Calculated properties

Q: What does GW (G₀W₀@r²SCAN) give for MgC$_{2}$ (magnesium dicarbide) [P4$_{2}$/mnm] (biaxially strained by +1.5% in the (110) plane)?
A: The theoretical band gap is 4.73 eV.

Task: estimate the HSE06 result for LaYAl$_{2}$O$_{6}$ [Pmma] (ordering with Pmma symmetry, 33% of pairs unlike).
Answer: theoretical band gap 5.56 eV

Q: What does HSE06 give for SnCd2STe2 [Imm2]?
A: The theoretical band gap is 0.00 eV.

Q: What does HSEsol give for Co6NiTa2V2 [P3m1]?
A: The theoretical band gap is 0.00 eV.

Task: estimate the r²SCAN result for Lu$_{2}$S$_{3}$ (lutetium sesquisulfide) [R-3m].
Answer: theoretical band gap 2.49 eV
Experimentally, Lu2S3 (corundum, R-3c) has a band gap of 3.18 eV.

Q: What does PBEsol give for Tl2RbAsF6 [Fm-3m] (on the lattice of Cs2RbAsF6)?
A: The theoretical band gap is 2.44 eV.

Q: What does HSE06@PBE give for KMgBi [P4/nmm]?
A: The theoretical band gap is 1.07 eV.
When it is measured, the band gap is 0.02 eV (single crystal, 5.2 K, scanning tunnelling spectroscopy).

Q: What does HISS give for PtPd2Zn6 [C2/m]?
A: The theoretical band gap is 0.00 eV.

Q: What does HSE06 give for Rb$_{3}$SbF$_{6}$ [R3] (biaxially strained by -2% in the (0001) plane)?
A: The theoretical band gap is 5.60 eV.

Task: estimate the M06-HF result for Pb$_{2}$Mg$_{2}$SSe$_{3}$ [P4mm].
Answer: theoretical band gap 6.13 eV

Q: What does GW (G₀W₀@PBE) give for RbBrCl2 [R-3m] (+1% biaxial strain in the (0001) plane)?
A: The theoretical band gap is 5.06 eV.

Task: estimate the PBE0@PBE result for MgGe$_{5}$O$_{6}$ [P4mm] (3 GPa).
Answer: theoretical band gap 2.08 eV

Q: What does HSEsol give for Pt$_{5}$Cu [P-62m] (under +1.8% shear between [0001] and [1-100])?
A: The theoretical band gap is 0.00 eV.

Task: estimate the HSE06 result for LiVRhTl [F-43m] (lattice parameters set to LiTaRhTl values).
Answer: theoretical band gap 0.90 eV

Q: What does HSE06+D3(BJ) give for C$_{3}$H$_{5}$AuClN [P2$_{1}$/m] (1 GPa)?
A: The theoretical band gap is 4.40 eV.

Task: estimate the PBEsol result for ScPt$_{6}$Ga [P4/mmm].
Answer: theoretical band gap 0.00 eV